Simulation summary

[DFT (r2SCAN)] Na2SnTeO6 (P21/c): elastic constant (C11) = 246 GPa, elastic constant (C12) = 103 GPa, elastic constant (C13) = 56.3 GPa, elastic constant (C22) = 277 GPa, elastic constant (C23) = 71.6 GPa, elastic constant (C33) = 300 GPa
[DFT (r2SCAN)] Ca2GeSi2 (C2/m, No. 12): elastic constant (C46) = 3.1 GPa
[DFT (r2SCAN)] Ta2Ti3Ge3 (P63/mcm, No. 193): elastic constant (C11) = 253 GPa, elastic constant (C12) = 150 GPa, elastic constant (C13) = 60.5 GPa, elastic constant (C33) = 348 GPa, elastic constant (C44) = 57.1 GPa
[DFT (r2SCAN)] NiAsP (Pmn21, No. 31): elastic constant (C11) = 219 GPa, elastic constant (C12) = 134 GPa, elastic constant (C13) = 53.3 GPa, elastic constant (C22) = 196 GPa, elastic constant (C23) = 66.2 GPa, elastic constant (C33) = 321 GPa
[r2SCAN+rVV10] HoTe3 (Cmcm, No. 63): elastic constant (C11) = 106 GPa, elastic constant (C12) = 12.3 GPa, elastic constant (C13) = 73.1 GPa, elastic constant (C22) = 60.7 GPa, elastic constant (C23) = 11.3 GPa, elastic constant (C33) = 109 GPa
[DFT (r2SCAN)] In2AgLiS4 (I-4, No. 82): elastic constant (C16) = 0.5 GPa
[DFT (r2SCAN)] Ba2CuGe2O7 (P-421m): elastic constant (C11) = 142 GPa, elastic constant (C12) = 71.1 GPa, elastic constant (C13) = 55.6 GPa, elastic constant (C33) = 108 GPa, elastic constant (C44) = 30.4 GPa, elastic constant (C66) = 45.9 GPa [experiment: C66 33.56 GPa (single crystal, 1.4 K, ultrasonic pulse-echo)]
[DFT (r2SCAN)] Al4Ni2ScLa (Amm2, No. 38): elastic constant (C11) = 156 GPa, elastic constant (C12) = 80.9 GPa, elastic constant (C13) = 61.5 GPa, elastic constant (C22) = 169 GPa, elastic constant (C23) = 64.8 GPa, elastic constant (C33) = 80.4 GPa
[r2SCAN+rVV10] LaK2Cl5 (Pnma, No. 62): elastic constant (C44) = 18.0 GPa, elastic constant (C55) = 9.7 GPa, elastic constant (C66) = 15.3 GPa
[DFT (r2SCAN)] W2La2N5 (P4/mmm, No. 123): elastic constant (C11) = 488 GPa, elastic constant (C12) = 173 GPa, elastic constant (C13) = 103 GPa, elastic constant (C33) = 279 GPa, elastic constant (C44) = 81.0 GPa, elastic constant (C66) = 151 GPa
[r2SCAN+U] Zn2CoWO6 (R3): elastic constant (C11) = 280 GPa, elastic constant (C12) = 140 GPa, elastic constant (C13) = 103 GPa, elastic constant (C33) = 239 GPa, elastic constant (C44) = 58.3 GPa, elastic constant (C14) = 8.6 GPa
[DFT (r2SCAN)] Pt5Ca (P6/mmm, No. 191): elastic constant (C11) = 268 GPa, elastic constant (C12) = 125 GPa, elastic constant (C13) = 129 GPa, elastic constant (C33) = 390 GPa, elastic constant (C44) = 72.8 GPa